Computed values

Compound  Space group  System  lab value  Functional  Remark  Result
CrB-type ScGa  -  -  -  DFT-r2SCAN  -  formation energy -0.70 eV per atom
MgGeO3  P21/m  sheet, 2 layers  bulk MgGeO3 (Pbca): optical gap = 5.68 eV (polycrystal, 295 K, diffuse reflectance)  mTASK  -  calculated smallest direct gap 6.001 eV
In₇N₆As  No. 1  V_In⁰ (site 5 of 7), 28-atom supercell, referenced to the pure elements  -  DFT-HSE06  doubtful: it includes the strain energy of another functional's geometry  formation energy 3.45 eV
TlCuHfS₃  No. 63  (110) facet, film thickness 3.5 Å  -  DFT-r2SCAN  -  electron affinity 4.14 eV